DFT results

| Compound | Symmetry | Functional | Remark | Theoretical Eg [eV] | lab value |
|---|---|---|---|---|---|
| monoclinic CrTa6O16 | Pm | r²SCAN | - | 0.61 | - |
| trigonal AgScTe2 | P3m1 | r2SCAN+rVV10 | - | 0.74 | - |
| CuIn2PSe2 | I-4m2 | DD-r2SCANH with spin-orbit coupling | - | 0.59 | - |
| NaHoGe2Te4 | P21/m | HSE06 | 4f levels left out | 1.20 | - |
| Ba2SrIn2Se6 | C2/m | HSE06 | - | 2.15 | - |
| orthorhombic RbGa2Al5O2N6 | Cmc2_1 | HSE06 | - | 4.06 | - |
| tetragonal RuInGa2 | P4_2/mnm | HSE06 | - | 0.00 | - |
| monoclinic K2Ir2Pt2GaAs3 | C2 | r²SCAN | - | 0.00 | - |
| hexagonal MgAl3C2N | P6_3/mmc | HSE06 | - | 2.99 | - |
| tetragonal YZnAsO | P4/nmm | HSE06 | - | 1.80 | band gap 1.9 eV (optical) |
| monoclinic NaLa2SbO6 | P2_1/c | HSE06 | - | 5.71 | - |
| Cu6Hg3Sb4S12 | R3 | HSE06 | - | 1.18 | - |